Q: What does r2SCAN+U give for NpGaLiCl6 in P4_2nm?
A: The calculated Eg^dir is 1.31 eV and the calculated fundamental gap including spin–orbit effects is 1.28 eV.

Task: estimate the r2SCAN+rVV10 result for NpK2I6 in R-3.
Answer: calculated Eg^dir 1.47 eV and calculated fundamental gap including spin–orbit effects 1.27 eV

Q: What does HSE give for strontium magnesium tungstate in C2/m?
A: The calculated Eg^dir is 4.49 eV, the calculated fundamental gap including spin–orbit effects is 4.46 eV and the calculated direct gap Eg,dir with spin-orbit coupling included is 4.47 eV.
Experiment gives Sr2MgWO6 (I4/m) an optical gap of 3.6 eV (at room temperature, from the onset of optical absorption) and an optical gap of 3.6 eV (onset of absorption, approximate).

Task: estimate the HSE result for ScTbTl2Te4 in P2/m (remark: 4f levels left out).
Answer: calculated Eg^dir 0.72 eV

Q: What does HSE give for PuPr2N4 in Pbam (remark: 4f levels left out)?
A: The calculated Eg^dir is 1.91 eV.

Task: estimate the r²SCAN result for Cr2CuBaO8 in P-1.
Answer: calculated Eg^dir 0.96 eV

Q: What does GW (G0W0@r2SCAN) give for barium gallate in Cmc2_1?
A: The calculated Eg^dir is 5.80 eV, the renormalisation factor Z at the valence-band maximum is 0.78, the quasiparticle residue at the bottom of the conduction band is 0.85, the calculated fundamental gap including spin–orbit effects is 5.76 eV and the calculated direct gap Eg,dir with spin-orbit coupling included is 5.79 eV.

Q: What does HSE give for Cr2Ag2AsS6 in C2/m?
A: The calculated Eg^dir is 1.20 eV.

Q: What does HSE give for SbPoCl in P63mc?
A: The calculated Eg^dir is 0.78 eV, the calculated fundamental gap including spin–orbit effects is 0.18 eV and the calculated direct gap Eg,dir with spin-orbit coupling included is 0.19 eV.

Q: What does HSE give for C20H12Cl2N2 in P-1?
A: The calculated Eg^dir is 3.38 eV and the calculated fundamental gap including spin–orbit effects is 3.27 eV.

Task: estimate the r2SCAN+rVV10 result for Na2Si2Se5 in Cmcm.
Answer: calculated Eg^dir 2.99 eV

Q: What does HSE give for Hf2BaLiF11 in I4/m?
A: The calculated Eg^dir is 9.06 eV, the calculated fundamental gap including spin–orbit effects is 9.05 eV and the calculated direct gap Eg,dir with spin-orbit coupling included is 9.05 eV.

Task: estimate the GW (G0W0@r2SCAN) result for CdBiS2Br in C2/m.
Answer: calculated Eg^dir 2.72 eV, renormalisation factor Z at the valence-band maximum 0.76, quasiparticle residue at the bottom of the conduction band 0.80, calculated fundamental gap including spin–orbit effects 2.30 eV and calculated direct gap Eg,dir with spin-orbit coupling included 2.30 eV

Task: estimate the r2SCAN+rVV10 result for CsLiB2Br8 in R-3.
Answer: calculated Eg^dir 5.16 eV

Q: What does HSE give for Ba2Cu2TeSF2 in P4mm?
A: The calculated Eg^dir is 2.31 eV, the calculated fundamental gap including spin–orbit effects is 2.15 eV and the calculated direct gap Eg,dir with spin-orbit coupling included is 2.15 eV.

Task: estimate the HSE result for Ba4BiTe2Cl in I4/mmm.
Answer: calculated Eg^dir 1.01 eV, calculated fundamental gap including spin–orbit effects 0.54 eV and calculated direct gap Eg,dir with spin-orbit coupling included 0.55 eV